First-principles data

Compound, Space group, System, Functional, Calculated band gap [eV], measured
ZnCd2Hg3S3Te3, Cm, -, WC, 0.00, -
hafnium tungsten oxide HfWO₅, Pmn2₁, -, HSE06@PBE, 2.57, -
intermetallic Ru₂NiAg, R3̄m, -, DFT-PBEsol, 0.00, -
CuPt-ordered InAlP2, R3m, -3.6% biaxial strain in the (0001) plane, HSE06@PBE, 1.59, "Al0.5In0.5P (alloy, F-43m): smallest direct gap 2.61 eV (film, 6e+17 carriers per cm³, p-type cladding layer in laser structure, photoreflectance)"
lead tin oxide PbSnO₃, P4mm, -, MS2, 1.49, "PbSnO3 (Fd-3m): band gap 2.8 eV (powder, UV-vis diffuse reflectance)"
MgGeO₂, Cmc2₁, -, HSE06@PBE, 2.74, -
SnGe₃Se₂Te₂, Pm, -, DFT (LDA), 0.26, -
Hf₂P₃I₃, Pm, -, SCAN, 0.30, -
Sn₃GeO₈, C2/m, +1% biaxial strain in the (001) plane, HSE06@PBE, 2.57, -
wurtzite AlSb, P6₃mc, +3% shear strain between [1-100] and [0001], B3LYP, 2.17, "unstrained AlSb (phase not stated): band gap 1.6 eV (indirect, approximate absorption edge, optical absorption)"
hafnium titanium sulfide Hf₃TiS₈, P2/m, +1.5% biaxial strain in the (001) plane, DFT-HSE06, 1.14, -
titanium tantalum boride TiTaB₂, R3̄m, on the lattice of TiTaC2, LDA (VWN), 0.00, -
Pt2CdSe3, P-3m1, -, DFT-PBEsol, 0.00, -
Ge₅Si₃, P3m1, +1% uniaxial strain along [11-20], DFT-HSE06, 0.77, -
cesium lead bromide CsPbBr₃, Pm3̄m, on the lattice of CsPbI3, PBE0@PBE, 3.62, -
indium gallium aluminum nitride InGa₆AlN₈, P4̄2m, +2.4% biaxial strain in the (001) plane, HSE06@PBE, 2.33, -
cubic BaF₂, Fm3̄m, -, PW91, 6.69, band gap 10.6 eV
tantalum titanium vanadium carbide Ta₂TiVC₄, P2/m, +1% biaxial strain in the (001) plane, LDA (VWN), 0.00, -
potassium yttrium sulfide KYS₂, R3̄m, -, DFT-r2SCAN, 2.80, "KYS2 (R-3m): band gap 4.01 eV (doped, band edge in photoluminescence excitation)"
cadmium zinc sulfide CdZn₃S₄, Pm, -2.4% biaxial strain in the (100) plane, PBE0, 3.42, "Cd0.25Zn0.75S (alloy, P63mc): band gap 3.2 eV (film, optical absorption)"
barium tin titanium oxide Ba₂SnTiO₆, Pmm2, on the lattice of Sr2SnTiO6, DFT-r2SCAN, 2.69, -
rhombohedral Sb, -, -1% biaxial strain in the (0001) plane, PBE+D3, 0.00, unstrained Sb (amorphous): band gap 0.1 eV
BP, P6₃mc, on the lattice of BAs, DFT-HSE06, 2.27, "unstrained BP (zincblende, F-43m): band gap 2.1 eV (300 K)"
tungsten molybdenum selenide W₃MoSe₈, Pmm2, +2.4% uniaxial strain along [010], r2SCAN+rVV10, 1.03, -